compound, space group, case, functional, remark, result, experiment
ordered MoAs₀.₅P₀.₅, "Imm2, No. 44", using the Ta₂AsP cell parameters, LAK, -, density of states within about 0.2 eV of the Fermi level 0.660 states/eV per atom; mean Fermi velocity 3.512 10⁵ m/s, -
chalcopyrite AgAlSe₂, -, -, PBEsol+D3(BJ), -, computed smallest direct gap 1.110 eV, band gap = 2.55 eV (chalcopyrite)
K₂MgI₄, "I4/mmm, No. 139", -, BLYP, -, hole mass (harmonic mean over directions) 1.438 m_e, -
KMg₄Sb₃, "R3̄m, No. 166", +1% equibiaxial strain in (0001), DD-r²SCANH, -, computed smallest direct gap 1.669 eV, -
NaAgIn₂Se₃Te, "P1, No. 1", -, MS2, doubtful: it includes the strain energy of another functional's geometry, energy of mixing from Ag2In2Se3Te and Na2In2Se3Te in the C2 structure 8.735 meV/atom, -
Fe₃Ge, "Pm3̄n, No. 223", -, HSE06, -, density of states within about 0.2 eV of the Fermi level 0.283 states/eV per atom; spin polarisation near the Fermi level -49.54 %; largest spin moment on one atom 3.032 μB, "Fe3Ge (Pm-3m): ordered moment = 2.2 μB (for Fe, magnetization and Mossbauer spectroscopy)"
Na3LuI6, R3, -, PBEsol, -, static dielectric constant 7.6, -
LaNbS4, I41/a, -, PBEsol, doubtful, mean electron effective mass 1.43 electron masses, -